DFT results

PBEsol gives YAlN2 (space group P3m1) a bulk modulus B_0 of 138 GPa.
PBEsol gives potassium lanthanum sulfide (space group R-3m) a bulk modulus B_0 of 40 GPa.
PET-MAD-S 1.6 (machine-learned potential) gives PtCuAl2 (space group P3m1) a bulk modulus B_0 of 124 GPa.
PBEsol predicts that AgCuSb2 (space group P-3m1) has a bulk modulus B_0 of 88 GPa.
PBEsol predicts that Sc2GaN3 (space group I4/mmm) (-3% uniaxial strain along [001]) has a bulk modulus B_0 of 220 GPa.
EAM (force field) predicts that NiAl5 (space group P4/mmm) has a bulk modulus B_0 of 81 GPa.
PET-OMAD-S (machine-learned potential) gives magnesite (magnesium carbonate) (space group R-3c) a bulk modulus B_0 of 110 GPa. Experimentally, it has a bulk modulus of 114 GPa (Voigt-Reuss-Hill average of ultrasonic constants).
r²SCAN+D3(BJ)-ATM gives LaAuGa (space group P6_3/mmc) a bulk modulus B_0 of 82 GPa.